Calculated properties

Crystal  Space group  Case  Method  Remark  Result  lab value
HfPbSe3Te  P3m1  +2.4% biaxial strain parallel to (0001), zero out-of-plane strain  rVV10  without LO-TO splitting  maximum zone-center phonon frequency (no LO-TO splitting) 172 cm⁻¹  -
ordered Mg0.25Zn0.75Se  Pmm2  -  r²SCAN  -  hole conductivity effective mass (directional harmonic mean) 0.342 m₀  -
BaPbMgO2Br2  Cm  -  PBEsol  -  electron band mass 0.67 m₀  -
ZrNb3C4  Pm-3m  -  r²SCAN  -  average DOS within approximately ±0.2 eV of the Fermi level 0.325 states/eV per atom  -
dry ice (CO2)  -  -  DD-r2SCANH  -  calculated energy gap 12.23 eV  -
Mo3Ge2Si4  C222  -  PBEsol  -  bulk elastic modulus 207 GPa  -
B3As2N  Cmc2_1  -  GFN1-xTB (tight binding)  -  electron band mass 0.34 m₀  -
V2IrC  R3m  ε = +1% along [11-20], all other strain components zero  HSE06  -  average DOS within approximately ±0.2 eV of the Fermi level 0.247 states/eV per atom; mean carrier speed at the Fermi energy 4.982 10⁵ m/s; E_strain 1.936 meV atom⁻¹; uniaxial tensile stress (negative in compression) 5.465 GPa  -
InGaSSe2  Cc  (010) biaxial strain, ε = -0.5%  r²SCAN  -  maximum first-shell Ga–neighbour separation r_max 2.459 Å; perpendicular strain ε_⊥ along the (010) normal 0.177 %  -
Mg2CdZn2S5  I-4m2  -  r²SCAN  -  electron band mass 0.23 m₀  -
MgPb2I6  C2/m  +3% strain applied along the [010] axis  HSE12s  -  calculated energy gap 3.12 eV  -
Tl2ZrBr6  C2/m  -  WC  -  calculated energy gap 2.45 eV  -
Sr2SnSe3  P-3m1  -  vdW-DF-cx  -  electron band mass 0.24 m₀  -
Mn2RhB2  Cmmm  -  LDA  -  average DOS within approximately ±0.2 eV of the Fermi level 0.876 states/eV per atom; spin polarization around the Fermi energy 3.09 %; maximum local spin moment 2.237 μB  -
Ba2PbF6  Immm  (010) biaxial strain, ε = +0.8%  HSE06  -  lowest zone-center optical phonon frequency (negative if imaginary) -40.82 cm⁻¹  -
DyIrSi3  I4mm  -1% strain applied along the [100] axis  PBEsol+SOC  -  total magnetic moment per atom 0.90 μ_B/atom  -
CdHOBr  P63mc  +3% biaxial strain in the (0001) plane  PBEsol  -  static ε_r 10.7  -
RhSn2  Fm-3m  (001) biaxial strain, ε = +2%  r²SCAN  -  atomic volume 21.7 A^3/atom  unstrained RhSn2 (I4/mcm): volume 19.25 Å³/atom (diffraction)
Cs2KRbAu2P2  Pm  at 8 GPa  HSE06  -  atomic volume 26.2 A^3/atom  -
LaNiBi  P6_3/mmc  -  PBEsol  -  heat of formation -0.63 eV per atom  -
Sr4Te3  R-3m  -2% strain applied along the [11-20] axis  PET-MAD-S 1.6 (machine-learned potential)  -  lowest zone-center optical phonon frequency (negative if imaginary) 37.15 cm⁻¹  -
Ta2NbSb  Ama2  -  TM  -  average DOS within approximately ±0.2 eV of the Fermi level 0.458 states/eV per atom  -
GaSiIO6  P312  -  PBEsol  -  heat of formation -1.32 eV per atom  -
Mg2Si2PSbAs2  C2  (001) biaxial strain, ε = -3%  r²SCAN  -  lowest zone-center optical phonon frequency (negative if imaginary) 73.77 cm⁻¹  -